DFT results

Within rev-vdW-DF2, TaMoS₃Se in P3m1, no. 156 (-1% uniaxial strain along [1-100]) is found to have a lattice constant a of 3.254 Å, a lattice constant c of 12.46 Å, a density of 6.526 g/cm³, a mean distance to the nearest neighbour of 2.457 Å, a shortest distance from Ta to its first shell of neighbours of 2.443 Å and a longest distance from Ta to its first shell of neighbours of 2.586 Å.
the silver copper tin antimonide Ag₆Cu₆Sn₃Sb in Pmm2, no. 25 (-1.5% biaxial strain in the (001) plane) was studied in DFT (PBEsol), where its lattice constant a equals 4.444 Å, its lattice constant b equals 5.696 Å, its lattice constant c equals 10.22 Å, its density equals 9.672 g/cm³, its mean distance to the nearest neighbour equals 2.738 Å and its shortest distance from Ag to its first shell of neighbours equals 2.688 Å.
the Co-Fe compound Co₃Fe in C2/m, no. 12 (-2.4% biaxial strain in the (001) plane) was studied in DFT (PBEsol), where its lattice constant a equals 7.975 Å, its lattice constant b equals 2.408 Å, its lattice constant c equals 4.348 Å, its density equals 9.356 g/cm³, its mean distance to the nearest neighbour equals 2.404 Å and its shortest distance from Co to its first shell of neighbours equals 2.403 Å.
Re2WTiTe8 in Pm (at 0.5 GPa) was studied in PBE+D3(BJ), where its lattice constant a equals 6.313 Å, its lattice constant b equals 3.440 Å, its lattice constant c equals 13.24 Å, its density equals 9.416 g/cm³, its mean distance to the nearest neighbour equals 2.710 Å and its shortest distance from W to its first shell of neighbours equals 2.688 Å.
the vanadium tantalum carbide VTaC₂ in I4₁/amd, no. 141 was studied in DFT (PBEsol), where its lattice constant a equals 4.316 Å, its lattice constant c equals 8.581 Å, its density equals 10.63 g/cm³, its mean distance to the nearest neighbour equals 2.120 Å, its shortest distance from Ta to its first shell of neighbours equals 2.158 Å and its longest distance from Ta to its first shell of neighbours equals 2.183 Å.
Ba2FeSnO6 in P4/mmm (-1.5% uniaxial strain along [001]) was studied in DFT (PBEsol), where its lattice constant a equals 4.069 Å, its lattice constant c equals 7.857 Å, its density equals 6.960 g/cm³, its mean distance to the nearest neighbour equals 2.120 Å, its shortest distance from Sn to its first shell of neighbours equals 2.034 Å and its longest distance from Sn to its first shell of neighbours equals 2.086 Å.
Within DFT (PBEsol), InGaPSb in Cm (-1.6% uniaxial strain along [001]) is found to have a lattice constant a of 14.03 Å, a lattice constant b of 4.255 Å, a lattice constant c of 11.82 Å, a density of 5.260 g/cm³, a mean distance to the nearest neighbour of 2.478 Å and a shortest distance from Sb to its first shell of neighbours of 2.608 Å.
Within DFT (PBEsol), TiSiC2 in P3m1 (+1% biaxial strain in the (0001) plane) is found to have a lattice constant a of 3.210 Å, a lattice constant c of 10.51 Å, a density of 3.540 g/cm³, a mean distance to the nearest neighbour of 1.940 Å, a shortest distance from C to its first shell of neighbours of 1.892 Å and a longest distance from C to its first shell of neighbours of 2.071 Å.
Within DFT (PBEsol), the bismuth ruthenium aluminum sulfide BiRuAl₂S₆ in R3, no. 146 (at 5 GPa) is found to have a lattice constant a of 6.164 Å, a lattice constant c of 16.27 Å, a density of 5.176 g/cm³, a mean distance to the nearest neighbour of 2.362 Å and a mean distance from the S site to its 3 nearest neighbours of 2.374 Å.
As measured, Tl3AsS3 (R3m) has a = 9.571, c = 6.989 Å (ellisite, hexagonal axes, X-ray diffraction) and a density of 7.04 g/cm³ (ellisite, X-ray density, X-ray diffraction). Tl3AsS3 in R3m was studied in DFT (PBEsol), where its lattice constant a equals 9.445 Å, its lattice constant c equals 6.976 Å, its density equals 7.249 g/cm³ and its mean distance to the nearest neighbour equals 2.586 Å.
As measured, MnWO4 (P2/c) has a = 4.83, b = 5.76, c = 4.994 Å (X-ray diffraction, on the paper's own axes). Within PBE+U, huebnerite MnWO₄ is found to have a lattice constant a of 4.882 Å, a lattice constant b of 5.854 Å, a lattice constant c of 5.119 Å and a β of the conventional cell of 91.60 °.
ordered PbSe₀.₄Te₀.₆ in C2/m, no. 12 was studied in DFT (PBEsol), where its lattice constant a equals 14.09 Å, its lattice constant b equals 6.327 Å, its lattice constant c equals 9.965 Å, its density equals 8.328 g/cm³, its mean distance to the nearest neighbour equals 3.086 Å and its β of the conventional cell equals 134.9 °.
the yttrium scandium indium nitride Y₃Sc₂InN₆ in P2/m, no. 10 (+0.75% uniaxial strain along [100]) was studied in DFT (PBEsol), where its lattice constant a equals 5.788 Å, its lattice constant b equals 3.328 Å, its lattice constant c equals 8.139 Å, its density equals 5.885 g/cm³, its mean distance to the nearest neighbour equals 2.322 Å and its shortest distance from Sc to its first shell of neighbours equals 2.293 Å.
Within PBE+U, ErCrTaO6 in C2 is found to have a lattice constant a of 10.97 Å, a lattice constant b of 8.931 Å, a lattice constant c of 5.129 Å and a β of the conventional cell of 117.6 °.
Within DFT (PBEsol), ordered Ge₀.₅Sn₀.₅O₂ in Cmmm, no. 65 is found to have a lattice constant a of 6.450 Å, a lattice constant b of 6.562 Å, a lattice constant c of 3.060 Å, a density of 6.547 g/cm³, a mean distance to the nearest neighbour of 1.929 Å and a shortest distance from Sn to its first shell of neighbours of 2.036 Å.
In the lab, unstrained EuS (cubic, Fm-3m) shows a density of 5.75 g/cm³ (theoretical density). In the lab, unstrained EuS (rock salt (NaCl type), Fm-3m) shows a = 5.969 Å (ceramic, powder X-ray diffraction). Within DFT (PBE), rock-salt EuS (+0.8% uniaxial strain along [111]) is found to have a lattice constant a of 5.843 Å, a density of 6.127 g/cm³, a mean distance to the nearest neighbour of 2.922 Å, a shortest distance from Eu to its first shell of neighbours of 2.922 Å, a longest distance from Eu to its first shell of neighbours of 2.922 Å and a mean transverse strain of -0.192 %.